First-principles data

formula	space group	case	experiment	theory	remark	result
Mg<sub>8</sub>S<sub>6</sub>SeTe	Cm, monoclinic	-	-	SevenNet-l3i5+D3(BJ) (machine-learned potential)	-	formation energy -1.36 eV/atom
CaSc<sub>2</sub>ZrO<sub>6</sub>(0 1 0) surface	P2<sub>1</sub>/c, monoclinic	film thickness 5.1 Å	-	PBEsol	-	valence band maximum below the vacuum level 5.17 eV
GaS	-	sheet	-	PBE+D3(BJ)	-	electron affinity χ 3.91 eV
In<sub>2</sub>ScAlAs<sub>4</sub>(11-20) surface	P3m1, trigonal	film thickness 10.6 Å	-	LDA	doubtful: it includes the strain energy of another functional's geometry	specific surface energy 0.67 J/m²
CdHg<sub>5</sub>S<sub>5</sub>Se	P3m1, trigonal	-	-	PBE	-	formation energy -0.26 eV/atom
NbVO<sub>5</sub>(0 1 0) surface	Cm, monoclinic	film thickness 5.5 Å	-	HSE03	-	calculated band-gap energy 2.92 eV
WGeSi	-	(100)-oriented film, thickness ≈ 8 Å, V substituted for the outermost Ge	-	PBE	-	D(E) averaged from about 0.2 eV below to about 0.2 eV above E<sub>F</sub> 0.679 states/eV per atom; electron spin polarization in an energy window around E<sub>F</sub> 21.78 %; largest local spin magnetic moment μ<sub>spin</sub> 0.991 μ_B
GaAl<sub>2</sub>AsSb<sub>2</sub>	Imm2, orthorhombic	-	-	PBEsol	-	lowest zone-centre optic mode frequency (negative when imaginary) 60.46 1/cm
PtNiSi<sub>2</sub>	Pmc2<sub>1</sub>, orthorhombic	-	-	PET-OMat-S (machine-learned potential)	-	volume 13.7 Å3/atom
Hg<sub>6</sub>ZnSeTe<sub>6</sub>	R3m, rhombohedral	P substitutional on Te (P<sub>Te</sub>) (site 3 of 6), 5.56% P doping	-	PBE	-	lattice parameter a 4.575 Å; average distance from the impurity site to the 4 nearest atoms 2.440 Å; ΔV/V (per-atom volumes) -1.921 %
VO<sub>2</sub>(R)	-	-	-	r²SCAN	-	D(E) averaged from about 0.2 eV below to about 0.2 eV above E<sub>F</sub> 0.436 states/eV per atom; electron spin polarization in an energy window around E<sub>F</sub> 100 %; largest local spin magnetic moment μ<sub>spin</sub> 1.108 μ_B
Rh2O3(II)-type Ga<sub>2</sub>O<sub>3</sub>	-	-	Ga2O3 (β, C2/m): band gap 4.6 eV	PBE	-	calculated band-gap energy 2.09 eV
K<sub>6</sub>MnO<sub>4</sub>	P6<sub>3</sub>mc, hexagonal	In substitutional on Mn (In<sub>Mn</sub>), 1 out of 4	-	PBEsol	-	substitution energy 0.14 eV
AgCrTe<sub>2</sub>(11-20) surface	P-3m1, trigonal	film thickness 6.3 Å	-	PBEsol	-	WF 4.79 eV
CdZnO<sub>2</sub>	Pmn2<sub>1</sub>, orthorhombic	Cu substitutional on Zn (Cu<sub>Zn</sub>), 1 out of 8	-	PBEsol	-	lattice parameter a 3.410 Å; lattice constant b 6.026 Å; unit cell dimension c 5.303 Å; average distance from the impurity site to the 4 nearest atoms 1.970 Å; ΔV/V (per-atom volumes) -0.301 %
Zr<sub>2</sub>As<sub>3</sub>PS<sub>12</sub>	Pm, monoclinic	-	-	PBE	-	CBM effective mass 0.84 mₑ
sphalerite (ZnS)	-	(1 1 0) facet, film thickness 5.7 Å	electron affinity 3.8 eV ((110) face, photoemission ionisation energy minus band gap)	PBEsol	-	electron affinity χ 3.70 eV
Ga<sub>2</sub>GeSiO<sub>7</sub>(0 1 0) surface	Cm, monoclinic	film thickness 8.2 Å	-	MACE-MPA-0 (machine-learned potential)	-	specific surface energy 1.22 J/m²
GaAlP<sub>2</sub>(11-20) surface	P3m1, trigonal	film thickness 9.6 Å	-	SevenNet-0+D3(BJ) (machine-learned potential)	-	specific surface energy 1.00 J/m²
Al<sub>2</sub>PAs(1 1 0) surface	Pmn2<sub>1</sub>, orthorhombic	film thickness 13.6 Å	-	r²SCAN	-	calculated min. direct gap 2.082 eV
SnCdSSe	R3m, rhombohedral	two-dimensional structure, 2 layers thick	-	rVV10	doubtful	valence band maximum below the vacuum level 5.30 eV
TaSe<sub>2</sub>	-	two-dimensional structure	-	PBEsol	doubtful	D(E) averaged from about 0.4 eV below to about 0.4 eV above E<sub>F</sub> 0.646 states/eV per atom
Y3BiO4S2	Amm2	-	-	TPSS	-	CBM effective mass 1.03 mₑ
rutile MgF<sub>2</sub>	-	S substitutional on F (S<sub>F</sub>), 1 out of 16	-	LDA	doubtful: it includes the strain energy of another functional's geometry	substitution energy 7.14 eV
K<sub>3</sub>SbS<sub>4</sub>(0 0 1) surface	I-43m, cubic	film thickness 7.7 Å	-	PBEsol	-	average nearest-neighbor distance 2.639 Å; z<sub>max</sub> − z<sub>min</sub> of the slab's atomic positions 6.451 Å; minimum distance between any two atoms 2.340 Å
WMoSeTe<sub>3</sub>	P-3m1, trigonal	Cl substitutional on Te (Cl<sub>Te</sub>) (site 2 of 3), 1 out of 18	-	rev-vdW-DF2	-	substitution energy 0.20 eV
Cd<sub>2</sub>ZnCuGe<sub>2</sub>O<sub>8</sub>	Pm, monoclinic	-	-	MACE-MPA-0 (machine-learned potential)	doubtful: the cell and its end members may not have kept one structure	mixing enthalpy with respect to Pmc21 CdZnGeO<sub>4</sub> and Pmc21 CdCuGeO<sub>4</sub> 4.129 meV/atom
Pd<sub>2</sub>Ni<sub>3</sub>(1 1 0) surface	I4/mmm, tetragonal	film thickness 5.7 Å	-	PBE	-	WF 4.88 eV
L12 AgAu<sub>3</sub>	Pm-3m, cubic	-	-	EAM (force field)	-	volume 16.8 Å3/atom
Hg<sub>2</sub>SSe	P3m1, trigonal	-	-	PBE	doubtful: it includes the strain energy of another functional's geometry	formation energy -0.15 eV/atom
Sn<sub>2</sub>SiGe<sub>5</sub>	P3m1, trigonal	-	-	PW91	doubtful: it includes the strain energy of another functional's geometry	mixing enthalpy with respect to P3m1 SnGe<sub>3</sub> and P3m1 SnSi<sub>3</sub> 5.589 meV/atom
GaAlN<sub>2</sub>	Cm, monoclinic	neutral Ga on the Al site (Ga<sub>Al</sub>) (site 2 of 3), 36-atom host supercell, chemical potentials taken from the elemental phases	-	PBEsol	-	formation energy 1.78 eV